Calculated properties

[r²SCAN] ZnW3 (Pm-3n, no. 223): E_form = 0.20 eV/atom
[HSE06+D3(BJ)] AlTe (Fm-3m, no. 225): calculated VBM–CBM gap = 0.00 eV
[PBEsol+DMFT] 3R-MoSe2 (R3m), +0.5% uniaxial strain along [1-100]: calculated VBM–CBM gap = 0.98 eV [observed: MoSe2 (3-layer polytype, R3m): optical gap = 1.51 eV (nanostructure, 2 layers, photoluminescence)]
[r2SCAN+D4] NaRbSe (P4/nmm, no. 129): wavenumber of the lowest-lying optical phonon at the Brillouin zone centre (negative if imaginary) = 61.51 cm⁻¹, average ε∞ = 3.556, mean long-wavelength refractive index = 1.886, birefringence Δn (ne − no) = -0.002
[HSE06] TaCa2RbO5 (Immm, no. 71): volume = 14.6 Å^3/atom
[r²SCAN] Hf3N2 (R3m, no. 160): lattice parameter a = 3.185 Å, c lattice constant = 23.74 Å, ρ = 13.46 g/cm³, nearest-neighbor distance averaged over all atoms = 2.248 Å
[r²SCAN] Ga4AlP5 (R3m): hole eff. mass (directional harmonic avg.) = 0.251 mₑ
[PBEsol] ZnAgTi4 (P4/mmm, no. 123): wavenumber of the lowest-lying optical phonon at the Brillouin zone centre (negative if imaginary) = 95.36 cm⁻¹, phonon contribution to the basal-plane electrical resistivity at 300 K = 60.74 micro-ohm cm, c-axis ρe-ph at 300 K = 59.89 micro-ohm cm, λ = 0.418, electron mean free path at 300 K = 3.379 nm